Simulation summary

AcTcO4Br (C2/m, no. 12)
functional: r2SCAN
calculated band gap: 0.53 eV

Na2MoO4 (Fd-3m)
functional: HSE06
calculated band gap: 5.98 eV
experiment: optical gap = 4.57 eV (absorption edge from [F(R)hv]^2 plot, UV-Vis diffuse reflectance)

RbCuZrSe3 (P21/m, no. 11)
functional: HSE06
calculated band gap: 0.98 eV
experiment: RbCuZrSe3 (Cmcm): band gap = 0.95 eV (diffuse reflectance)

Rb2Rh2US6 (C2/m, no. 12)
functional: HSE06
calculated band gap: 1.85 eV

TiO(SeO4) (Pnma)
functional: HSE06
calculated band gap: 3.85 eV

C7H10O6 (P21, no. 4)
functional: HSE06
calculated band gap: 6.29 eV

CaIn2SnBi2 (Pmc21)
functional: r²SCAN+rVV10
calculated band gap: 0.00 eV

Sr2Cu2ZnO2S2 (I4/mmm, no. 139)
functional: HSE06
calculated band gap: 2.29 eV
experiment: band gap = 2.5 eV

Tb5DyN6 (C2/m, no. 12)
functional: HSE06
remark: 4f levels left out
calculated band gap: 0.80 eV

Sr2CuAsN (P21/m)
functional: HSE06
calculated band gap: 0.00 eV

NiAuF5 (C2/c, no. 15)
functional: HSE06
calculated band gap: 3.23 eV

LaPdAlSi2 (I-4m2, no. 119)
functional: HSE06
calculated band gap: 0.00 eV

TiBr2Cl (Amm2, no. 38)
functional: HSE06
calculated band gap: 2.43 eV

LaTiTaO6 (C2, no. 5)
functional: r2SCAN
calculated band gap: 3.93 eV

CaZnSbH (P3m1, no. 156)
functional: HSE06
calculated band gap: 1.55 eV

ThFe2Si2 (I4/mmm, no. 139)
functional: HSE06
calculated band gap: 0.00 eV

CBr3F (Pnma, no. 62)
functional: HSE06
calculated band gap: 4.64 eV

LiNbTeO6 (R3, no. 146)
functional: r2SCAN
calculated band gap: 2.91 eV

CrTa2O5N (Cmmm, no. 65)
functional: HSE06
calculated band gap: 2.90 eV

Cu2CdO4 (I41/amd, no. 141)
functional: HSE06
calculated band gap: 2.41 eV

ordered Cd0.25Zn0.75O (P3m1, no. 156)
functional: HSE06
calculated band gap: 1.70 eV
experiment: Cd0.25Zn0.75O (alloy, P63mc): band gap = 2.46 eV (film, near-band-edge luminescence)

ScCo4In (F-43m, no. 216)
functional: HSE06
calculated band gap: 0.00 eV

Rb2KTlCl4 (P2/m)
functional: r²SCAN+rVV10
calculated band gap: 4.41 eV

PuBrF6 (C2/m, no. 12)
functional: r²SCAN+rVV10
calculated band gap: 0.83 eV

Na5YMo4O16 (I41/a)
functional: HSE06
calculated band gap: 5.38 eV

KPu2Cl6 (P-31m, no. 162)
functional: HSE06
calculated band gap: 0.22 eV

HgC10N2H8Br2 (Cmmm, no. 65)
functional: GW (G₀W₀@r²SCAN)
calculated band gap: 3.75 eV

AgZnInTe3 (Cm, no. 8)
functional: HSE06
calculated band gap: 1.02 eV

LaAgSn (Pnma, no. 62)
functional: r2SCAN
calculated band gap: 0.00 eV

Fe(IO3)3 (P63, no. 173)
functional: HSE06
calculated band gap: 3.74 eV
experiment: band gap = 2.1 eV (powder, optical absorption)

SrHf15O31 (P1, no. 1)
functional: HSE06
calculated band gap: 4.80 eV

KCaAs (P4/nmm, no. 129)
functional: HSE06
calculated band gap: 2.14 eV